DFT results

## Pt$_{6}$Ni$_{5}$P [Immm], Pd on the Ni site (site 3 of 3), dopant: Pd, 6.67%
r²SCAN results
lattice constant a: 3.964 Å
lattice constant b: 7.026 Å
lattice constant c: 11.51 Å
mean distance from the doped site to its 12 nearest neighbours: 2.732 Å
change in volume per atom: 1.194 %

## Ca2CoNi3As4 [C222], Pd substituting for Ni (4-fold site), 1 in 9
r²SCAN results
lattice constant a: 5.839 Å
lattice constant b: 5.844 Å
lattice constant c: 9.626 Å
mean distance from the doped site to its 4 nearest neighbours: 2.536 Å
change in volume per atom: 1.364 %

## TiNi$_{4}$Al$_{5}$ [P4/mmm]
r²SCAN results
lattice constant a: 2.855 Å
lattice constant c: 15.44 Å
density: 5.510 g/cm³
mean distance to the nearest neighbour: 2.512 Å
shortest distance between two atoms: 2.476 Å

## BaB$_{2}$GeO$_{6}$ [R$\bar{3}$], Al on the B site, dopant: Al, 25%
HSE results
lattice constant a: 4.894 Å
lattice constant c: 17.66 Å
mean distance from the doped site to its 3 nearest neighbours: 1.764 Å
change in volume per atom: 4.174 %

## D019 Ni$_{3}$Sn, Be on the Sn site, 1 out of 6
r²SCAN results
lattice constant a: 5.187 Å
lattice constant c: 4.163 Å
mean distance from the doped site to its 12 nearest neighbours: 2.514 Å
change in volume per atom: -3.276 %

## Cs$_{2}$MnCl$_{4}$ [C2/m], Sb on the Mn site, 1 out of 4
GGA-PBEsol results
lattice constant a: 7.321 Å
lattice constant b: 7.334 Å
lattice constant c: 9.080 Å
mean distance from the doped site to its 6 nearest neighbours: 2.735 Å
change in volume per atom: 5.238 %

## TiMo$_{3}$Ga$_{2}$C$_{2}$ [P3m1]
r²SCAN results
lattice constant a: 3.052 Å
lattice constant c: 13.12 Å

## RaTe, (110) film, about 13 Å thick
GGA-PBEsol results
lattice constant a: 5.051 Å
lattice constant b: 7.144 Å
mean distance to the nearest neighbour: 3.488 Å
height between the outermost atoms: 10.03 Å

## TiPtSTe3 [P3m1], P substituting for S, 1 in 4
r2SCAN+D3(BJ) results
lattice constant a: 3.856 Å
lattice constant c: 11.49 Å
mean distance from the doped site to its 3 nearest neighbours: 2.458 Å
change in volume per atom: -1.051 %

## L12 TiPt$_{3}$ [Pm$\bar{3}$m], Y on the Ti site, 1 out of 8
r²SCAN results
lattice constant a: 3.943 Å
mean distance from the doped site to its 12 nearest neighbours: 2.866 Å
change in volume per atom: 1.698 %

## KLi$_{2}$AcBi$_{2}$ [P$\bar{3}$m1]
HSE results
lattice constant a: 4.896 Å
lattice constant c: 9.230 Å
density: 6.048 g/cm³
mean distance to the nearest neighbour: 3.081 Å
shortest distance between two atoms: 2.842 Å

## Ru$_{2}$RhAl$_{3}$ [P4/mmm]
r²SCAN results
lattice constant a: 2.979 Å
lattice constant c: 8.951 Å

## Mg4IrNiIn2 [P-6m2], Mn substituting for Mg (next to 3 In, 3 Ir, 4 Mg and 1 Ni), 1 in 16
r²SCAN results
lattice constant a: 4.543 Å
lattice constant c: 8.376 Å
mean distance from the doped site to its 11 nearest neighbours: 2.837 Å
change in volume per atom: -0.890 %

## Ga$_{8}$TeSe$_{5}$S$_{2}$ [Pm]
r2SCAN+D3(BJ) results
lattice constant a: 6.485 Å
lattice constant b: 3.755 Å
lattice constant c: 16.21 Å

## scheelite-type HfGeO$_{4}$, Y on the Hf site, 1 out of 4
r²SCAN results
lattice constant a: 4.891 Å
lattice constant c: 10.69 Å
mean distance from the doped site to its 8 nearest neighbours: 2.317 Å
change in volume per atom: 3.122 %

## Sc$_{2}$Ga$_{3}$AlN$_{6}$ [C2/m]
r²SCAN results
lattice constant a: 10.04 Å
lattice constant b: 3.053 Å
lattice constant c: 8.539 Å

## RuAl$_{2}$ [I4/mmm], Pd on the Al site, 1 out of 18
r²SCAN results
lattice constant a: 3.085 Å
lattice constant c: 8.718 Å
mean distance from the doped site to its 14 nearest neighbours: 2.825 Å
change in volume per atom: 0.880 %

## Pb$_{4}$SnS$_{3}$Se$_{2}$ [Imm2], Ge on the Pb site (site 4 of 4), 1 out of 12
r²SCAN results
remark: doubtful: the cells may differ in a second way, such as a distortion that only some of them made, so their differences needn't come from the stated change
lattice constant a: 4.221 Å
lattice constant b: 6.013 Å
lattice constant c: 21.45 Å
mean distance from the doped site to its 6 nearest neighbours: 2.917 Å
change in volume per atom: -0.658 %

## NbRhSi [Pnma], Pt on the Rh site, 1 out of 8
r²SCAN results
lattice constant a: 6.420 Å
lattice constant b: 3.750 Å
lattice constant c: 7.322 Å
mean distance from the doped site to its 4 nearest neighbours: 2.448 Å
change in volume per atom: 0.398 %

## CaPtSi [Pnma]
r²SCAN results
lattice constant a: 7.142 Å
lattice constant b: 4.361 Å
lattice constant c: 7.174 Å
density: 7.824 g/cm³
mean distance to the nearest neighbour: 2.655 Å
shortest distance between two atoms: 2.495 Å
experimental value: a = 7.115, b = 4.336, c = 7.232 Å (single crystal, single-crystal diffraction, on the paper's own axes)

## Hf$_{3}$Si$_{2}$ [P4/mbm], Ga on the Hf site (4-fold site), 1 out of 18
r²SCAN results
lattice constant a: 6.961 Å
lattice constant c: 3.665 Å
mean distance from the doped site to its 4 nearest neighbours: 2.804 Å
change in volume per atom: -0.974 %

## Ag$_{2}$HgSiS$_{4}$ [I$\bar{4}$2m], Sb on the Hg site, 1 out of 4
r²SCAN results
lattice constant a: 5.723 Å
lattice constant c: 11.14 Å
mean distance from the doped site to its 4 nearest neighbours: 2.695 Å
change in volume per atom: 1.736 %

## Sc$_{2}$N [R$\bar{3}$m]
r²SCAN results
lattice constant a: 3.222 Å
lattice constant c: 32.20 Å

## Co$_{8}$NiAg [P3m1], Pt on the Co site (site 5 of 8), dopant: Pt, 12.5%
r²SCAN results
lattice constant a: 2.581 Å
lattice constant c: 20.84 Å
mean distance from the doped site to its 12 nearest neighbours: 2.625 Å
change in volume per atom: 5.448 %